DFT-PBEsol run on ordered Bi2Te0.5Se0.5 (P-3m1) finished: volume per atom = 32 Å3/atom
PBE+D3(BJ) run on ReS2Se2Sn (P3m1) finished: volume per atom = 21 Å3/atom
PET-OMAD-S (machine-learned potential) run on HfO4Sn (Cmmm) finished: volume per atom = 12 Å3/atom
DFT-PBE run on HfSiO4 (Cmmm), +2.4% biaxial strain in the (100) plane finished: volume per atom = 11 Å3/atom; vs experiment: unstrained HfSiO4 (I41/amd): volume 10.73 Å³/atom (diffraction)
PBE+D3 run on BInP2 (R3m), at 4.5 GPa finished: volume per atom = 17 Å3/atom
DFT-PBE run on ordered Hf0.4Ti0.6N (R-3m), under biaxial strain of -1% in the (0001) plane finished: volume per atom = 10 Å3/atom
MACE-MPA-0+D3(BJ) (machine-learned potential) run on MoSSe (P-3m1) finished: volume per atom = 19 Å3/atom
PET-OMat-S (machine-learned potential) run on AgCrSe2 (R3m), under biaxial strain of +1.5% in the (11-20) plane finished: volume per atom = 22 Å3/atom; vs experiment: unstrained AgCrSe2 (R3m): volume 20.66 Å³/atom (4 K, diffraction)
MACE-MPA-0 (machine-learned potential) run on GeHf2O8Zr (P2/m), under biaxial strain of -1.5% in the (001) plane finished: volume per atom = 12 Å3/atom
DFT-r2SCAN run on ordered Sn0.375Si0.625 (P3m1) finished: volume per atom = 25 Å3/atom
SevenNet-0 (machine-learned potential) run on NaLiIr2O4 (P2/m), +2.4% biaxial strain in the (010) plane finished: volume per atom = 11 Å3/atom
DFT-PBEsol run on AlO6Si2 (C222) finished: volume per atom = 15 Å3/atom
DFT-PBE run on Er9MnW4 (P6_3/mmc) finished: volume per atom = 24 Å3/atom
DFT-PBE run on HfO5W (Pm), under biaxial strain of +0.75% in the (100) plane finished: volume per atom = 14 Å3/atom
DFT-PBE run on B2 RuSc (Pm-3m) finished: volume per atom = 17 Å3/atom; vs experiment: volume 16.43 Å³/atom (diffraction)
DFT-PBEsol run on NbO5Ta (P2/m) finished: volume per atom = 14 Å3/atom
PET-MAD-S 1.6 (machine-learned potential) run on PbSi9 (R3m), at 4 GPa finished: volume per atom = 21 Å3/atom
PET-MAD-S 1.6 (machine-learned potential) run on TaVSe5 (I4mm) finished: volume per atom = 37 Å3/atom
DFT-PBE run on Al2Ga3N6Sc (P3m1) finished: volume per atom = 12 Å3/atom
DFT-r2SCAN run on Mo2NbP4Ta (Amm2), under biaxial strain of -1.5% in the (001) plane finished: volume per atom = 15 Å3/atom
DFT (LDA) run on GeO8Si2Sn (P-4m2) finished: volume per atom = 20 Å3/atom
DFT-PBEsol run on AsIn7P6 (R3m), under biaxial strain of -0.8% in the (0001) plane finished: volume per atom = 26 Å3/atom
DFT-r2SCAN run on rock-salt PY (Fm-3m) finished: volume per atom = 23 Å3/atom; vs experiment: volume 22.69 Å³/atom (diffraction)
DFT-r2SCAN run on ordered Cd0.5Hg0.5Te (R3m) finished: volume per atom = 35 Å3/atom
MACE-MPA-0 (machine-learned potential) run on CoHfPZr (P2_1/m) finished: volume per atom = 16 Å3/atom
SevenNet-l3i5+D3(BJ) (machine-learned potential) run on HfZrO4 (Cmmm) finished: volume per atom = 13 Å3/atom
DFT-r2SCAN run on HfS8TiZr2 (P-4m2) finished: volume per atom = 20 Å3/atom
DFT (LDA) run on InFeO3 (R3c), no spin finished: volume per atom = 10 Å3/atom; vs experiment: InFeO3 (P63/mmc): volume 11.67 Å³/atom (296 K, diffraction)
PET-OMAD-S (machine-learned potential) run on Al3Cu3Ru4 (C2/m), under biaxial strain of +1.5% in the (001) plane finished: volume per atom = 13 Å3/atom
PET-OMat-S (machine-learned potential) run on gamma-Y2Si2O7 (P21/c), -0.75% biaxial strain in the (001) plane finished: volume per atom = 13 Å3/atom; vs experiment: unstrained Y2Si2O7 (C2/m): volume 12.92 Å³/atom (280 K, diffraction)
SCAN run on CrCS (Pmn21) finished: volume per atom = 11 Å3/atom
GFN1-xTB (tight binding) run on ordered In0.5Ga0.5N (P3m1), at 4 GPa finished: volume per atom = 14 Å3/atom